First-principles data

* Al4 As3 Sb1 (R3m), Te on the As site (site 2 of 3), 1 in 12: PBE lattice constant a 4.185 Å, c-axis lattice parameter 40.54 Å, doped-site bond distance d_avg, averaged over the 4 nearest neighbours 2.740 Å, volume change per atom 1.822 %
* Au7 Rb4 Sn2 (R-3m), Cs on the Rb site (17-fold site), 1 in 8: PBE lattice constant a 6.972 Å, c-axis lattice parameter 29.55 Å, doped-site bond distance d_avg, averaged over the 17 nearest neighbours 3.955 Å, volume change per atom 0.480 %
* Bi1 Sb1 Se2 Te1 (C2/m): PBE+D3(BJ) lattice constant a 19.36 Å, lattice constant b 4.167 Å, c-axis lattice parameter 7.234 Å, D_calc 7.068 g/cm3, ⟨dNN⟩ 2.887 Å, angle β between the conventional lattice vectors a and c 97.08 degrees
* Mg7 O8 Zn1 (P2/m), As on the O site (site 4 of 4), 1 in 16: r2SCAN lattice constant a 5.256 Å, lattice constant b 3.045 Å, c-axis lattice parameter 10.21 Å, doped-site bond distance d_avg, averaged over the 6 nearest neighbours 2.356 Å, volume change per atom 8.076 %
* N2 O3 Ti3 (Cm), Nb on the Ti site (site 5 of 6), 8.33% Nb: r2SCAN lattice constant a 9.700 Å, lattice constant b 3.852 Å, c-axis lattice parameter 9.898 Å, doped-site bond distance d_avg, averaged over the 6 nearest neighbours 2.034 Å, volume change per atom 1.041 %
* Mo1 Si6 Ti1 Zr1 (P2), Y on the Zr site, 1 in 4: PBEsol lattice constant a 4.772 Å, lattice constant b 6.602 Å, c-axis lattice parameter 4.776 Å, doped-site bond distance d_avg, averaged over the 10 nearest neighbours 2.767 Å, volume change per atom 1.241 %
* NbTi3O8 (Cmmm), N substituting for O (site 2 of 3), 6.25% N: PBEsol lattice constant a 6.552 Å, lattice constant b 6.598 Å, c-axis lattice parameter 5.954 Å, doped-site bond distance d_avg, averaged over the 3 nearest neighbours 1.925 Å, volume change per atom 0.153 %
* GeSi3C4 (P-43m): PBEsol lattice constant a 4.420 Å, D_calc 3.942 g/cm3, ⟨dNN⟩ 1.905 Å, avg. distance from Ge to its 4 NNs 1.968 Å
* NbWSe2Te2 (P-6m2), Sb substituting for Te, 25% Sb: r2SCAN+D3(BJ) lattice constant a 3.382 Å, c-axis lattice parameter 14.10 Å, doped-site bond distance d_avg, averaged over the 3 nearest neighbours 2.962 Å, volume change per atom -1.439 %
* Mo1 S6 Ta1 W1, nanosheet: r2SCAN lattice constant a 3.252 Å, lattice constant b 16.89 Å, thickness between the outermost atoms 3.106 Å
* orthorhombic GeS (Pnma): rVV10 lattice constant a 10.78 Å, lattice constant b 3.723 Å, c-axis lattice parameter 4.416 Å, D_calc 3.923 g/cm3, ⟨dNN⟩ 2.487 Å, average spacing between adjacent layers 5.390 Å [expt.: a = 10.44, b = 3.65, c = 4.3 Å (diffraction, on the paper's own axes), density 4.24 g/cm³ (single crystal, 298 K)]
* Hg3 Mg5 (P6_3/mcm): r2SCAN lattice constant a 8.262 Å, c-axis lattice parameter 5.805 Å [expt.: a = 8.26, c = 5.931 Å (Mn5Si3 type)]